Task: estimate the GW (G₀W₀@PBE) result for Li2SiN2 (space group I4/mmm).
Answer: calculated lowest direct bandgap 3.196 eV

Task: estimate the PET-OMat-S (machine-learned potential) result for Cd₂Sn₂P₃Sb (space group C2) (+4.5% biaxial strain in the (010) plane) (remark: without LO-TO splitting).
Answer: top zone-centre optical mode 284 1/cm

Task: estimate the AM05 result for La₂LiZnSi₂ (space group P6̄m2) (remark: doubtful: it includes the strain energy of another functional's geometry).
Answer: ΔEf -0.5 eV/atom

Q: What does MACE-MPA-0 (machine-learned potential) give for strontium titanate (space group R3̄c)?
A: The atomic volume is 12 A^3/atom.
When SrTiO3 (Pm-3m) is measured, the volume is 11.85 Å³/atom (diffraction).